Calculated properties

[PET-OMat-S (machine-learned potential)] strontium hafnium copper arsenide SrHfCuAs2 (I-4m2, tetragonal) (remark: without LO-TO splitting): top zone-centre optical mode = 221 cm^-1
[WC] α′-Ag3In (Pm-3m) (remark: without LO-TO splitting): top zone-centre optical mode = 165 cm^-1
[MACE-MPA-0 (machine-learned potential)] In3AlSb2As2 (R3m, rhombohedral), (0001)-plane biaxial strain: -2.4% (remark: without LO-TO splitting): top zone-centre optical mode = 318 cm^-1
[PBEsol] VPt2Al (Fm-3m) (remark: without LO-TO splitting): top zone-centre optical mode = 273 cm^-1
[LDA] Li-Tl compound Li3Tl (Fm-3m, cubic), at p = 3 GPa (remark: without LO-TO splitting): top zone-centre optical mode = 400 cm^-1
[PET-MAD-S 1.6 (machine-learned potential)] TiZr2Si2 (P4/mbm) (remark: without LO-TO splitting): top zone-centre optical mode = 399 cm^-1
[HSE06] Ni-Cu compound NiCu2 (I4/mmm, tetragonal) (remark: without LO-TO splitting): top zone-centre optical mode = 243 cm^-1
[CHGNet 0.3.0 (machine-learned potential)] MnCo2Al (Fm-3m), -1.2% biaxial strain in the (111) plane (remark: without LO-TO splitting): top zone-centre optical mode = 308 cm^-1
[r2SCAN] CuAu-ordered copper indium disulfide (P-4m2, tetragonal), +3% biaxial strain parallel to (110), zero out-of-plane strain (remark: without LO-TO splitting): top zone-centre optical mode = 280 cm^-1 [measured: unstrained CuInS2 (I-42d): highest zone-centre phonon = 328 cm⁻¹ (infrared spectroscopy)]
[r2SCAN] Ba-Au-In compound Ba2AuIn3 (Cm, monoclinic) (remark: without LO-TO splitting): top zone-centre optical mode = 140 cm^-1
[MACE-MPA-0 (machine-learned potential)] Nb-Mo-Pt compound Nb4Mo3Pt (Pmmm, orthorhombic), +4.5% biaxial strain parallel to (001), zero out-of-plane strain (remark: without LO-TO splitting): top zone-centre optical mode = 204 cm^-1
[SevenNet-0 (machine-learned potential)] K2ZrTeO6 (Fm-3m, cubic) (remark: without LO-TO splitting): top zone-centre optical mode = 774 cm^-1
[r2SCAN] Cd3MoN4 (Pmn21) (remark: without LO-TO splitting): top zone-centre optical mode = 848 cm^-1
[PBEsol] lutetium indium tin oxide Lu2InSn3O6 (C2/m, monoclinic), -3% biaxial strain parallel to (010), zero out-of-plane strain (remark: without LO-TO splitting): top zone-centre optical mode = 601 cm^-1
[PBEsol] lanthanum yttrium oxide LaYO4 (P1, triclinic), (010)-plane biaxial strain: +4.5% (remark: without LO-TO splitting): top zone-centre optical mode = 857 cm^-1
[r2SCAN] TlHCl (I4/mmm, tetragonal) (remark: without LO-TO splitting): top zone-centre optical mode = 4358 cm^-1
[r2SCAN] TaNb3C2As2 (P3m1), on the lattice of TaNb3C2P2 (remark: without LO-TO splitting): top zone-centre optical mode = 653 cm^-1
[WC] Na3As (trisodium arsenide) (Pm-3m, cubic) (remark: without LO-TO splitting): top zone-centre optical mode = 251 cm^-1
[MACE-MPA-0 (machine-learned potential)] sodium lithium antimonide NaLi2Sb (R3m, rhombohedral) (remark: without LO-TO splitting): top zone-centre optical mode = 394 cm^-1
[HSE06] cadmium zinc selenide Cd3Zn4Se7 (R3m, rhombohedral), (0001)-plane biaxial strain: +1% (remark: without LO-TO splitting): top zone-centre optical mode = 238 cm^-1
[PET-OMat-S (machine-learned potential)] AlB5P5As (Pm, monoclinic), -1% axial strain in the [010] direction (remark: without LO-TO splitting): top zone-centre optical mode = 748 cm^-1
[PBEsol] In2Al2PAs3 (P-4m2), +2% biaxial strain in the (110) plane (remark: without LO-TO splitting): top zone-centre optical mode = 362 cm^-1
[PET-OMat-S (machine-learned potential)] niobium ruthenium silicide NbRuSi2 (P4/nmm, tetragonal) (remark: without LO-TO splitting): top zone-centre optical mode = 370 cm^-1
[r2SCAN] LaCu2BiO2Se2 (P4mm, tetragonal) (remark: without LO-TO splitting): top zone-centre optical mode = 429 cm^-1